Within BEEF-vdW, monoclinic zirconium platinum germanide (ZrPtGe) (P2_1/m) is found to have a volume of 18.2 Å³ per atom. Experimentally, ZrPtGe (Pnma) has a volume of 16.91 Å³/atom (295 K, diffraction).

Within r²SCAN+SOC, monoclinic Sn4PbGeSi2 (Cm) is found to have a density of states within about 0.2 eV of the Fermi level of 0.071 states/eV per atom.

alpha-PbO2-type germanium oxide was studied in QSGW, where its calculated band gap equals 5.64 eV. In experiments on GeO2 (rutile, P42/mnm), the band gap is 4.68 eV (10 K, optical absorption).

ScNi5 (Cmmm) was studied in SCAN, where its density of states within about 0.2 eV of the Fermi level equals 0.738 states/eV per atom, its spin polarisation near the Fermi level equals -54.89 % and its largest spin moment on one atom equals 0.580 μB.